DFT results

FeLiRb$_2$F$_6$(11-20) slab (#164), film thickness 12.1 Å; DFT (PBEsol); magnetic moment 0.50 μB per atom
HfZrSiN4 (I212121); AM05; harmonic average of the effective mass of holes over crystal directions 0.992 m_e
AlCo$_2$Ti (#123); DFT (PBEsol); V/N 12.0 Å^3/atom
ordered Sn$_{0.5}$Ge$_{0.5}$ (#51); DFT (PBEsol); a 4.304 Å; unit-cell parameter b 4.321 Å; c lattice constant 6.145 Å; density ρ 5.561 g/cc; mean nearest-neighbour distance 2.591 Å; smallest separation between two non-hydrogen atoms 2.536 Å
HfZrN2Cl2 (C2/m); PET-OMat-S+D3(BJ) (machine-learned potential); compression modulus 55 GPa
WSSe (#6), ultrathin sheet, N = 3 layers; DFT (PBE); theoretical energy gap 0.91 eV [lab value: WSSe (P3m1): optical gap 1.89 eV (film, 1 layer, 4 K, reflectance contrast and photoluminescence)]
ZrS$_2$(001) slab (#14), film thickness 6.2 Å; DFT (PBE); electron affinity χ 5.29 eV
Ba$_2$Te$_3$(110) slab (#109), film thickness 9.4 Å; rSCAN; valence band maximum below the vacuum level 4.61 eV
ordered Ga$_{0.5}$ScAl$_{0.5}$BN$_3$ (#8); DFT (PBE) (remark: doubtful); electron band mass 1.13 m_e
NaCuCo2O4 (P-1); DFT (r2SCAN); a 2.862 Å; unit-cell parameter b 4.974 Å; c lattice constant 5.386 Å; density ρ 6.140 g/cc; mean nearest-neighbour distance 1.991 Å; average nearest-neighbor distance around Cu (CN = 6) 2.240 Å
Ni$_2$PtPd$_3$Co$_2$ (#38); PET-OMat-S (machine-learned potential); formation enthalpy 0.01 eV/atom
Li2Mg3As2S (P4/mmm), neutral Mg vacancy (6-fold site), 32-atom cell; DFT (r2SCAN); DOS within ~0.4 eV of E$_F$ 0.300 states/eV per atom
ordered Sn$_{0.1}$Si$_{0.9}$ (#8), neutral vacancy on the silicon sublattice (site 6 of 9), supercell size: 30 atoms, chemical potential limit: Si-rich; revTPSS (remark: doubtful: it includes the strain energy of another functional's geometry); defect formation enthalpy ΔH$_f$ 3.16 eV
Cu$_7$Pd (#47); MACE-MPA-0 (machine-learned potential); compression modulus 137 GPa
Ga$_2$In$_4$P$_3$Sb$_2$As (#8); DFT (r2SCAN) (remark: doubtful: it includes the strain energy of another functional's geometry); excess enthalpy over a mechanical mixture of Cm In$_4$Ga$_2$P$_3$Sb$_3$ and Cm In$_4$Ga$_2$P$_3$As$_3$ 10.62 meV/atom
Si2N2O (Cmc21), As substituting for O, 1 in 6; HSE06@PBE; theoretical largest eigenvalue gap in the neighborhood of the Fermi level 2.993 eV; theoretical HOMO-LUMO gap 1.880 eV; net spin magnetization integrated over the cell 1 μ_B; largest local magnetic moment (spin contribution) 0.304 μ_B